{"compound": "GeIn2La3", "space_group": "P-3m1", "system": "(10-10) surface, thickness t = 18.6 Å", "method": "AM05", "D(E) averaged from about 0.2 eV below to about 0.2 eV above E_F [states/eV per atom]": 0.808}
{"compound": "palladium tetrafluoride", "space_group": "I41md", "system": "Au_{Pd} defect, 1 in every 8 substituted", "method": "DFT (PBEsol)", "net spin magnetisation per cell [Bohr magnetons]": 1, "largest local spin magnetic moment μ_spin [Bohr magnetons]": 0.297}
{"compound": "CoTi3", "space_group": "Imm2", "method": "r2SCAN-L", "remark": "doubtful: it includes the strain energy of another functional's geometry", "formation enthalpy [eV/atom]": -0.13}
{"compound": "AgCaGeNi", "space_group": "P4/nmm", "system": "(1 0 1) surface, thickness t = 11.0 Å", "method": "PET-OMat-S (machine-learned potential)", "surface energy σ [J/m2]": 0.54}
{"compound": "Ga2SeTe2", "space_group": "Cc", "system": "P substituting for Se, 1 in 6", "method": "r2SCAN meta-GGA", "lattice parameter a [Å]": 12.42, "b-axis length [Å]": 7.099, "cell parameter along the c axis [Å]": 7.948, "mean distance between the dopant and its 2 nearest neighbours [Å]": 2.315, "relative change in mean atomic volume [%]": -0.548}
{"compound": "BMg2", "space_group": "C2/m", "method": "r2SCAN meta-GGA", "lattice parameter a [Å]": 5.457, "b-axis length [Å]": 3.150, "cell parameter along the c axis [Å]": 11.17, "density [g/cm³]": 2.084, "avg. NN distance r_NN [Å]": 2.463, "β angle of the conventional unit cell [deg]": 99.48}
{"compound": "barium chromate(V)", "space_group": "R-3m", "system": "Ca_{Ba} defect (10-fold site), 1 in every 6 substituted", "method": "DFT (PBEsol)", "ΔE_sub [eV]": 0.37}
{"compound": "AuTi4Zn", "space_group": "P4/mmm", "method": "HISS", "D(E) averaged from about 0.4 eV below to about 0.4 eV above E_F [states/eV per atom]": 0.424}
{"compound": "CaGa2Sr", "system": "(010)-oriented film, film thickness ~8 Å, plane indexed on the ordered lattice", "method": "HSE06 hybrid DFT", "remark": "doubtful: this k-mesh is coarse for a metal", "work function φ [eV]": 2.76}
{"compound": "AlHf4Ni", "space_group": "P4/mcc", "method": "DFT (PBEsol)", "lowest optical phonon frequency at Γ (imaginary shown as negative) [cm-1]": 65.01}
{"compound": "hexagonal tantalum disilicide", "method": "HSE06 hybrid DFT", "B_0 [GPa]": 201, "measured": "bulk modulus = 192.5 GPa (295 K, resonant ultrasound spectroscopy)"}
{"compound": "GaNiZn", "space_group": "P42/mmc", "system": "neutral Ni_{Ga} defect, 24-atom cell, chemical potentials of the pure elements", "method": "DFT (PBEsol)", "formation energy [eV]": 0.97}
{"compound": "AlPd3Sc2", "space_group": "P-3m1", "system": "neutral Al_{Pd} defect (next to 1 Al, 6 Pd and 7 Sc), 48-atom cell, chemical potentials of the pure elements", "method": "rev-vdW-DF2", "remark": "doubtful: it includes the strain energy of another functional's geometry", "formation energy [eV]": 0.89}
{"compound": "Cl2Cs2F4Pt", "space_group": "I4/mmm", "system": "(1 0 0) surface, thickness t = 3.5 Å", "method": "HSE06 hybrid DFT", "conduction band minimum below the vacuum level [eV]": 3.59}
{"compound": "S3SeSn2", "system": "I_{Se} defect in a sheet, 1 in every 6 substituted", "method": "r2SCAN meta-GGA", "remark": "doubtful", "work function φ [eV]": 5.05}
{"compound": "InPd2SiSr", "space_group": "P4/nmm", "system": "(1 0 0) surface, thickness t = 4.3 Å", "method": "r2SCAN+SOC", "remark": "doubtful", "D(E) averaged from about 0.2 eV below to about 0.2 eV above E_F [states/eV per atom]": 0.369}
{"compound": "CaPtSiGe2", "space_group": "I4mm", "system": "(100) surface, 17.4 Å film", "method": "WC", "remark": "doubtful: it includes the strain energy of another functional's geometry", "surface energy σ [J/m2]": 0.87}
{"compound": "Hf2WGa2", "space_group": "P4/mbm", "method": "r2SCAN meta-GGA", "lattice parameter a [Å]": 6.893, "cell parameter along the c axis [Å]": 3.658, "density [g/cm³]": 13.00, "avg. NN distance r_NN [Å]": 2.584, "shortest nearest-neighbor distance [Å]": 2.461}
{"compound": "LaPSb5Y5", "space_group": "Cm", "method": "PET-OMat-S (machine-learned potential)", "B_0 [GPa]": 59}
{"compound": "AsAuC2Mn4", "space_group": "P-6m2", "method": "MACE-MPA-0 (machine-learned potential)", "Hill shear modulus [GPa]": 42.88, "E_Hill [GPa]": 111.2, "single-crystal elastic constant C11 [GPa]": 178.6, "single-crystal elastic constant C12 [GPa]": 75.09, "single-crystal elastic constant C13 [GPa]": 45.43, "single-crystal elastic constant C33 [GPa]": 142.8}
{"compound": "RhZr8", "space_group": "I4/mmm", "method": "HSE06 hybrid DFT", "atomic volume [Å³ per atom]": 21.5}
{"compound": "KSrRhH6", "space_group": "F-43m", "method": "PET-OMat-S (machine-learned potential)", "B_0 [GPa]": 32}
{"compound": "IrCo2Cu2Al5", "space_group": "C2/m", "system": "Ga substituting for Al (next to 3 Al, 3 Co, 3 Cu and 2 Ir), 1 in 15", "method": "DFT (PBEsol)", "ΔE_sub [eV]": 0.41}
{"compound": "IrSiTa", "space_group": "Pnma", "method": "vdW-DF3-opt2", "D(E) averaged from about 0.4 eV below to about 0.4 eV above E_F [states/eV per atom]": 0.318}